Computed values

Calculations on orthorhombic CsYCdSe$_{3}$ (space group Cmcm) (+1.2% shear deformation between [010] and [001]) with HSE06@PBE yield a computed minimum direct band gap of 3.067 eV. Experimentally, CsYCdSe3 (Cmcm) has an optical gap of 2.54 eV (for light along the 11.1 Å axis, at an unstated temperature, by optical absorption, on a single crystal).
Calculations on Zn4SSeTe2 (space group Pm, #6) (at 1.5 GPa) with HSE06@PBE yield a computed minimum direct band gap of 1.762 eV.
Calculations on tetragonal Ba$_{2}$SnTiO$_{6}$ (space group P4/mmm) (uniaxial strain ∥ [100]: +3%) with HSE06 yield a computed minimum direct band gap of 3.122 eV.
With HSEsol, we obtain for tetragonal Ag$_{2}$SnPbI$_{6}$ (space group P4/m) a computed minimum direct band gap of 1.450 eV.
With HSE06, we obtain for orthorhombic Sc$_{2}$In$_{3}$Al$_{3}$N$_{8}$ (space group Cmm2) (+2.25% shear deformation between [100] and [001]) a computed minimum direct band gap of 2.620 eV.
With GW (G0W0@PBE), we obtain for PbSnO3 (space group Amm2) a computed minimum direct band gap of 3.111 eV. As measured, PbSnO3 (Fd-3m) has a band gap of 2.8 eV (powder, UV-vis diffuse reflectance).
Calculations on rhombohedral ScZnInO$_{4}$ (space group R3m) (biaxially strained by +2% in the (0001) plane) with r²SCAN yield a computed minimum direct band gap of 2.094 eV.
Calculations on tetragonal Cs$_{5}$ClBr$_{4}$ (space group I4/m) (+4.5% shear deformation between [100] and [001]) with PBEsol yield a computed minimum direct band gap of 4.369 eV.
Calculations on trigonal In$_{4}$GaAlN$_{6}$ (space group P3m1) with LDA yield a computed minimum direct band gap of 0.324 eV.
Calculations on tetragonal Zr$_{2}$GeSiO$_{8}$ (space group I$\bar{4}$) (uniaxial strain ∥ [110]: -1.2%) with PBE yield a computed minimum direct band gap of 4.173 eV.
Calculations on an atomically thin sheet of InOCl with optB86b-vdW yield a computed minimum direct band gap of 3.012 eV.
With PBEsol, we obtain for Ba2SrTi3O9 (space group Cmmm) (+1% biaxial strain in the (001) plane) a computed minimum direct band gap of 1.894 eV.